Simulation summary

| Formula | Symmetry | Case | Theory | Remark | Result | observed |
|---|---|---|---|---|---|---|
| orthorhombic AlCu | Amm2 | - | HSE06 hybrid DFT | - | cell volume per atom 15 Å^3/atom | AlCu (C2/m): volume 14.03 Å³/atom (diffraction) |
| trigonal W2NiCoSb4 | P-3m1 | - | r2SCAN meta-GGA | - | electronic DOS in a window of about ±0.2 eV centered on the Fermi energy 0.446 states/eV per atom | - |
| cubic Pd7Y | Fm-3m | - | DFT (PBEsol) | - | electronic DOS in a window of about ±0.2 eV centered on the Fermi energy 1.107 states/eV per atom; Hill-averaged shear modulus GH 54.47 GPa; E_VRH 147.8 GPa; elastic constant C11 209.8 GPa; elastic constant C12 151.9 GPa; elastic constant C44 83.02 GPa | - |
| trigonal AlGaBP3 | P3m1 | - | r2SCAN meta-GGA | - | harmonic average of the effective mass of holes over crystal directions 0.278 m₀ | - |
| tetragonal Mn3AsTe4 | I-42m | - | r2SCAN meta-GGA | not the ground state | enthalpy of formation -0.2 eV per atom | - |
| zincblende GaSb | - | +3% biaxial strain in the (110) plane, other dimensions held | HSE06 hybrid DFT | doubtful: the result may have an error that comes from the set-up or the analysis | calculated Eg (direct) 0.239 eV; strain energy 22.27 meV/atom; average in-plane normal stress (+ tensile, − compressive) 4.073 GPa | unstrained GaSb (zincblende, F-43m): band gap 0.73 eV (300 K) |
| cubic SnCuRhZr | F-43m | - | rMS-RPBEl | doubtful: it includes the strain energy of another functional's geometry | enthalpy of formation -0.6 eV per atom | - |
| palmierite-type Nb2Ba3O8 | R-3m | - | HSE06 hybrid DFT | - | unit-cell parameter a 6.097 Å; cell length c 21.20 Å; mass density 5.298 g cm⁻³; nearest-neighbor distance averaged over all atoms 2.019 Å | a = 6.048, c = 21.289 Å (diffraction) |
| rhombohedral Al5P3BiSb | R3m | +3.6% shear strain between [1-100] and [0001] | DFT (PBEsol) | - | calculated VBM–CBM gap 0.0 eV | - |
| orthorhombic Al4Rh3W | Pmmm | - | DFT-LDA | - | electronic DOS in a window of about ±0.2 eV centered on the Fermi energy 0.359 states/eV per atom | - |
| monoclinic RbFrSe4 | C2/m | - | DFT (PBEsol) | - | electronic DOS in a window of about ±0.4 eV centered on the Fermi energy 0.433 states/eV per atom | - |
| ScNi2P2 | P-3m1 | - | SCAN+rVV10 | - | enthalpy of formation -1.0 eV per atom | - |
| hexagonal Sn2Al3ZnCa3 | P-62m | - | HSE06 hybrid DFT | - | calculated VBM–CBM gap 0.0 eV | - |
| hexagonal CuTiGe | P-62m | on the lattice of TiPdGe | DFT-LDA | - | calculated VBM–CBM gap 0.0 eV | - |
| orthorhombic Ru2YLaGe2Si4 | Amm2 | - | rev-vdW-DF2 | - | electronic DOS in a window of about ±0.4 eV centered on the Fermi energy 0.373 states/eV per atom | - |
| CsNbF6 | R-3m | - | r2SCAN meta-GGA | - | softest optical mode frequency at q = 0 (negative if unstable) 21.65 cm^-1; average ε∞ 2.103; static refractive index n(0) averaged over directions 1.450; signed birefringence (nε − nω) 0.007 | - |
| trigonal Rh2Pt | P-3m1 | - | DFT (PBEsol) | - | electronic DOS in a window of about ±0.2 eV centered on the Fermi energy 1.556 states/eV per atom; Fermi velocity averaged over the Fermi surface 4.096 10⁵ m/s; Drude plasma energy ħω_p averaged over directions 8.470 eV; Drude ħω_p (ab-plane component) 8.795 eV; intraband plasma energy for polarisation parallel to the c axis 7.778 eV; mean ρ0 × λ over crystal directions 3.659 10⁻¹⁶ Ω m² | - |
| orthorhombic PtPdW | Cmcm | - | DFT (PBEsol) | - | electronic DOS in a window of about ±0.2 eV centered on the Fermi energy 0.615 states/eV per atom | - |
| orthorhombic Zn2HgSeTe2 | Imm2 | +0.5% uniaxial strain along [010] | BEEF-vdW | doubtful: the gap is so narrow that the bands may be crossed or inverted | calculated VBM–CBM gap 0.0 eV | - |
| tetragonal FeSr2O2F2 | I4/mmm | - | optB88-vdW | - | magnetization M 0.5 μ_B/atom | - |
| TaMoRh6 | P-6m2 | - | AM05 | doubtful: it includes the strain energy of another functional's geometry | enthalpy of formation -0.4 eV per atom | - |
| monoclinic ordered Sc0.25In0.5Ga0.25N | C2/m | +1.5% biaxial strain in the (010) plane | DFT (PBEsol) | doubtful | average ε∞ 10.19; static refractive index n(0) averaged over directions 3.192 | - |
| monoclinic Ga3Te2 | C2/m | - | DFT-LDA | - | electronic DOS in a window of about ±0.4 eV centered on the Fermi energy 0.316 states/eV per atom | - |
| trigonal ordered GaTe0.75Se0.25 | P3m1 | +2.25% shear strain between [0001] and [11-20] | HSE06+D3 | - | nearest-neighbor distance averaged over all atoms 2.531 Å; d_min(Se–first shell) 2.535 Å; first-shell Se bond distance (max.) 2.536 Å | - |
| W3MoS4O4 | Pm | -3% uniaxial strain along [100] | r2SCAN+D3(BJ) | - | calculated VBM–CBM gap 1.0 eV | - |
| orthorhombic Al5TaTi2 | Pmm2 | - | rev-vdW-DF2 | - | enthalpy of formation -0.4 eV per atom | - |
| MgAu2Se4 | I41/a | - | HSE06 hybrid DFT | - | unit-cell parameter a 7.030 Å; cell length c 12.59 Å; mass density 7.839 g cm⁻³; nearest-neighbor distance averaged over all atoms 2.513 Å; avg. distance from Se to its 2 NNs 2.486 Å | - |
| monoclinic SrLiNaBr4 | Cm | at 4 GPa | WC | - | cell volume per atom 25 Å^3/atom | - |
| ilmenite MnCoO3 | - | - | HSE06 hybrid DFT | - | enthalpy of formation -1.7 eV per atom | - |
| tetragonal Y2Pd2PBiO2 | P4mm | - | optB88-vdW | - | electronic DOS in a window of about ±0.2 eV centered on the Fermi energy 0.745 states/eV per atom | - |
| monoclinic AgBrCl | P2/m | - | r2SCAN+D3(BJ) | - | electronic DOS in a window of about ±0.4 eV centered on the Fermi energy 0.644 states/eV per atom | - |
| Cs2AgAuTe2 | P-6m2 | - | HSE06 hybrid DFT | - | calculated Eg (direct) 0.151 eV; Hill-averaged shear modulus GH 14.63 GPa; E_VRH 36.88 GPa; elastic constant C11 63.72 GPa; elastic constant C12 27.87 GPa; elastic constant C13 9.23 GPa | - |